Within r2SCAN meta-GGA, cubic indium nitride (-1.2% uniaxial strain parallel to [111]) is found to have a cell parameter a of 4.995 Å, a density of 6.869 g/cm3, an average nearest-neighbor distance ⟨dNN⟩ of 2.158 Å, a shortest center-to-vertex distance in the In coordination polyhedron of 2.158 Å, a largest In–ligand distance in the first coordination shell of 2.164 Å and a mean lateral strain ε_lat of 0.305 %. As measured, unstrained InN (cubic, F-43m) has a = 4.98 Å (300 K) and a density of 6.97 g/cm³ (X-ray).

Within rVV10, cadmium sulfide (CdS) [C2, monoclinic] is found to have a cell parameter a of 6.975 Å, a length of lattice vector b of 4.029 Å, a c of 9.628 Å, a density of 5.320 g/cm3, an average nearest-neighbor distance ⟨dNN⟩ of 2.555 Å and a mean bond length at the Cd site for 2-fold coordination of 2.555 Å. Experimentally, CdS (hexagonal, P63mc) has a density of 4.82 g/cm³ (298 K).

TiTaNbC3 [P-3m1] was studied in r2SCAN meta-GGA, where its cell parameter a equals 3.133 Å, its c equals 15.32 Å, its density equals 9.123 g/cm3 and its average nearest-neighbor distance ⟨dNN⟩ equals 2.204 Å.

Within r2SCAN meta-GGA, Al3PtRu2 [Cmmm, orthorhombic] (at a pressure of 4.5 GPa) is found to have a cell parameter a of 4.162 Å, a length of lattice vector b of 12.52 Å, a c of 3.042 Å, a density of 10.02 g/cm3, an average nearest-neighbor distance ⟨dNN⟩ of 2.552 Å and a shortest center-to-vertex distance in the Al coordination polyhedron of 2.541 Å.

zircon-type scandium vanadate was studied in r2SCAN meta-GGA, where its cell parameter a equals 6.798 Å, its c equals 6.132 Å, its density equals 3.748 g/cm3, its average nearest-neighbor distance ⟨dNN⟩ equals 1.778 Å and its mean bond length at the V site for 4-fold coordination equals 1.707 Å. When it is measured, a = 6.78, c = 6.135 Å (powder) and the density is 3600 kg/m³.

AlIn3As2Sb2 [P3m1, trigonal] (at a pressure of 4 GPa) was studied in r2SCAN meta-GGA, where its cell parameter a equals 4.286 Å, its c equals 14.24 Å, its density equals 5.607 g/cm3, its average nearest-neighbor distance ⟨dNN⟩ equals 2.595 Å, its shortest center-to-vertex distance in the As coordination polyhedron equals 2.428 Å and its largest As–ligand distance in the first coordination shell equals 2.616 Å.

2H-CuScO2 [P6_3/mmc, hexagonal] (-3% uniaxial strain parallel to [1-100]) was studied in r2SCAN meta-GGA, where its cell parameter a equals 3.150 Å, its c equals 11.42 Å, its density equals 4.666 g/cm3, its average nearest-neighbor distance ⟨dNN⟩ equals 1.890 Å, its shortest center-to-vertex distance in the O coordination polyhedron equals 1.823 Å and its largest O–ligand distance in the first coordination shell equals 1.823 Å. Measurements on unstrained CuScO2 (P63/mmc) find a = 3.219, c = 11.404 Å (300 K, diffraction).

infinite-layer CuCaO2 was studied in r2SCAN meta-GGA, where its cell parameter a equals 3.833 Å, its c equals 3.164 Å, its density equals 4.844 g/cm3, its average nearest-neighbor distance ⟨dNN⟩ equals 2.059 Å, its shortest center-to-vertex distance in the O coordination polyhedron equals 1.917 Å and its largest O–ligand distance in the first coordination shell equals 1.917 Å. As measured, it has a = 3.85, c = 3.16 Å (tetragonal).

Within HSE06 hybrid DFT, K2MgSnTe4 [I-42m] is found to have a cell parameter a of 8.749 Å, a c of 7.323 Å, a density of 4.335 g/cm3 and an average nearest-neighbor distance ⟨dNN⟩ of 2.999 Å.

SnPb4S3Se2 [Imm2, orthorhombic] (biaxial ε∥ = -2%, (100) plane) was studied in r2SCAN meta-GGA, where its cell parameter a equals 4.321 Å, its length of lattice vector b equals 5.917 Å, its c equals 20.89 Å, its density equals 7.471 g/cm3, its average nearest-neighbor distance ⟨dNN⟩ equals 2.948 Å and its shortest center-to-vertex distance in the Se coordination polyhedron equals 2.959 Å.

SnMgBr6 [R-3, rhombohedral] was studied in r2SCAN meta-GGA, where its cell parameter a equals 6.649 Å, its c equals 18.10 Å, its density equals 4.474 g/cm3, its average nearest-neighbor distance ⟨dNN⟩ equals 2.649 Å, its shortest center-to-vertex distance in the Sn coordination polyhedron equals 2.642 Å and its largest Sn–ligand distance in the first coordination shell equals 2.642 Å.

Ga2InScN4 [P3m1, trigonal] (at a pressure of 3 GPa) was studied in r2SCAN meta-GGA, where its cell parameter a equals 3.337 Å, its c equals 10.80 Å, its density equals 5.666 g/cm3, its average nearest-neighbor distance ⟨dNN⟩ equals 1.994 Å, its shortest center-to-vertex distance in the Ga coordination polyhedron equals 1.929 Å and its largest Ga–ligand distance in the first coordination shell equals 2.013 Å.

Within DFT (PBEsol), HfRh [P21/m] is found to have a cell parameter a of 3.119 Å, a length of lattice vector b of 4.434 Å, a c of 5.166 Å, a density of 13.57 g/cm3, an average nearest-neighbor distance ⟨dNN⟩ of 2.651 Å and a mean bond length at the Hf site for 12-fold coordination of 2.987 Å.

Within r2SCAN meta-GGA, GaAlY6N2 [Fm-3m, cubic] is found to have a cell parameter a of 9.506 Å, a density of 5.089 g/cm3, an average nearest-neighbor distance ⟨dNN⟩ of 2.573 Å, a shortest center-to-vertex distance in the Ga coordination polyhedron of 3.361 Å and a largest Ga–ligand distance in the first coordination shell of 3.361 Å.

Within r2SCAN meta-GGA, D019 Fe3Sn [P63/mmc] (-1% uniaxial strain along [1-100]) is found to have a cell parameter a of 5.446 Å, a c of 4.359 Å, a density of 8.431 g/cm3, an average nearest-neighbor distance ⟨dNN⟩ of 2.535 Å, a shortest center-to-vertex distance in the Sn coordination polyhedron of 2.727 Å and a largest Sn–ligand distance in the first coordination shell of 2.781 Å. Experimentally, unstrained Fe3Sn (Ni3Sn type, P63/mmc) has a = 5.46 Å (high-temperature phase).

Within r2SCAN meta-GGA, Ta4CN [C2/m, monoclinic] is found to have a cell parameter a of 11.16 Å, a length of lattice vector b of 3.099 Å, a c of 5.368 Å, a density of 15.29 g/cm3, an average nearest-neighbor distance ⟨dNN⟩ of 2.174 Å and a β angle of the conventional unit cell of 118.7 degrees.

Within r2SCAN meta-GGA, Sn7Ge3Si2 [P3m1, trigonal] is found to have a cell parameter a of 4.358 Å, a c of 21.43 Å, a density of 5.205 g/cm3, an average nearest-neighbor distance ⟨dNN⟩ of 2.602 Å and a mean bond length at the Si site for 4-fold coordination of 2.558 Å.

ZrPtSn [F-43m] was studied in r2SCAN meta-GGA, where its cell parameter a equals 6.378 Å, its density equals 10.37 g/cm3 and its average nearest-neighbor distance ⟨dNN⟩ equals 2.762 Å.

Within r2SCAN meta-GGA, Mo4HfSc [F-43m, cubic] is found to have a cell parameter a of 7.554 Å, a density of 9.356 g/cm3 and an average nearest-neighbor distance ⟨dNN⟩ of 2.822 Å.

Within r2SCAN meta-GGA, Co2B [I4/mcm] is found to have a cell parameter a of 4.920 Å, a c of 4.260 Å, a density of 8.289 g/cm3 and an average nearest-neighbor distance ⟨dNN⟩ of 2.116 Å. Experiment gives it a = 5.016, c = 4.221 Å (C16 type) and a density of 8100 kg/m³.

Within r2SCAN meta-GGA, AlB4N5 [I-4, tetragonal] (biaxial ε∥ = +1.5%, (001) plane) is found to have a cell parameter a of 6.034 Å, a c of 3.758 Å, a density of 3.405 g/cm3, an average nearest-neighbor distance ⟨dNN⟩ of 1.609 Å, a shortest center-to-vertex distance in the B coordination polyhedron of 1.580 Å and a largest B–ligand distance in the first coordination shell of 1.631 Å.

Within r2SCAN+rVV10, 3R graphite (carbon) (biaxial ε∥ = -1.6%, (0001) plane) is found to have a cell parameter a of 2.418 Å, a c of 9.986 Å, a density of 2.367 g/cm3, an average nearest-neighbor distance ⟨dNN⟩ of 1.396 Å, a shortest center-to-vertex distance in the C coordination polyhedron of 1.396 Å and a largest C–ligand distance in the first coordination shell of 1.396 Å. When unstrained C (graphite, rhombohedral (β), R-3m) is measured, a = 2.46, c = 10.1 Å (hexagonal axes). When unstrained C (phase not stated) is measured, the density is 3.5 g/cm³ (293 K, higher of two allotrope values).

In2NiPd [P4/mmm, tetragonal] was studied in r2SCAN meta-GGA, where its cell parameter a equals 3.162 Å, its c equals 6.511 Å, its density equals 10.07 g/cm3 and its average nearest-neighbor distance ⟨dNN⟩ equals 2.739 Å.

W2GaCuO6 [R3, rhombohedral] (biaxial ε∥ = +1.6%, (0001) plane) was studied in r2SCAN meta-GGA, where its cell parameter a equals 4.926 Å, its c equals 15.15 Å, its density equals 9.339 g/cm3, its average nearest-neighbor distance ⟨dNN⟩ equals 1.967 Å, its shortest center-to-vertex distance in the W coordination polyhedron equals 2.040 Å and its largest W–ligand distance in the first coordination shell equals 2.093 Å.

MgY2O4 [Imma] was studied in r2SCAN meta-GGA, where its cell parameter a equals 6.578 Å, its length of lattice vector b equals 6.683 Å, its c equals 8.905 Å, its density equals 4.516 g/cm3 and its average nearest-neighbor distance ⟨dNN⟩ equals 2.152 Å.

germanium ditelluride (GeTe2) [Fdd2, orthorhombic] (biaxial ε∥ = -1.5%, (001) plane) was studied in r2SCAN meta-GGA, where its cell parameter a equals 13.37 Å, its length of lattice vector b equals 25.56 Å, its c equals 7.939 Å, its density equals 4.814 g/cm3, its average nearest-neighbor distance ⟨dNN⟩ equals 2.589 Å and its shortest center-to-vertex distance in the Ge coordination polyhedron equals 2.582 Å.

hcp Ru [P63/mmc] (-3% uniaxial strain along [11-20]) was studied in r2SCAN meta-GGA, where its cell parameter a equals 2.697 Å, its c equals 4.295 Å, its density equals 12.65 g/cm3, its average nearest-neighbor distance ⟨dNN⟩ equals 2.620 Å, its shortest center-to-vertex distance in the Ru coordination polyhedron equals 2.620 Å and its largest Ru–ligand distance in the first coordination shell equals 2.697 Å. In experiments on unstrained Ru (P63/mmc), a = 2.71 Å (surface lattice constant of (0001)). In experiments on unstrained Ru (hcp, P63/mmc), the density is 12.4 g/cm³ (293 K).

BeHgS2 [P-4m2] (-1.5% uniaxial strain along [001]) was studied in r2SCAN meta-GGA, where its cell parameter a equals 3.734 Å, its c equals 5.595 Å, its density equals 5.827 g/cm3, its average nearest-neighbor distance ⟨dNN⟩ equals 2.252 Å, its shortest center-to-vertex distance in the Hg coordination polyhedron equals 2.536 Å and its largest Hg–ligand distance in the first coordination shell equals 2.536 Å.

Within r2SCAN meta-GGA, gallium nitride (GaN) (biaxial ε∥ = +2%, (11-20) plane) is found to have a cell parameter a of 3.222 Å, a c of 5.287 Å, a density of 5.943 g/cm3, an average nearest-neighbor distance ⟨dNN⟩ of 1.957 Å, a shortest center-to-vertex distance in the Ga coordination polyhedron of 1.957 Å and a largest Ga–ligand distance in the first coordination shell of 1.981 Å. When unstrained GaN (P63mc) is measured, the density is 6.1 g/cm³ (298 K). When unstrained GaN (hexagonal, P63mc) is measured, a = 3.189, c = 5.185 Å.

Within r2SCAN meta-GGA, PbCs2Br4 [C2/m, monoclinic] (biaxial ε∥ = +2%, (010) plane) is found to have a cell parameter a of 14.29 Å, a length of lattice vector b of 4.559 Å, a c of 9.794 Å, a density of 4.543 g/cm3, an average nearest-neighbor distance ⟨dNN⟩ of 3.241 Å and a shortest center-to-vertex distance in the Pb coordination polyhedron of 3.052 Å.

Zn3Hg3Cd2S8 [P3m1, trigonal] was studied in r2SCAN meta-GGA, where its cell parameter a equals 4.016 Å, its c equals 26.73 Å, its density equals 5.691 g/cm3 and its average nearest-neighbor distance ⟨dNN⟩ equals 2.429 Å.

half-Heusler SnPdHf [F-43m, cubic] (biaxial ε∥ = -2.4%, (111) plane) was studied in r2SCAN meta-GGA, where its cell parameter a equals 6.258 Å, its density equals 10.96 g/cm3, its average nearest-neighbor distance ⟨dNN⟩ equals 2.691 Å, its shortest center-to-vertex distance in the Sn coordination polyhedron equals 2.696 Å, its largest Sn–ligand distance in the first coordination shell equals 2.750 Å and its out-of-plane strain ε⊥ for the (111) orientation equals 1.864 %. In the lab, unstrained SnPdHf (F-43m) shows a = 6.299 Å (diffraction).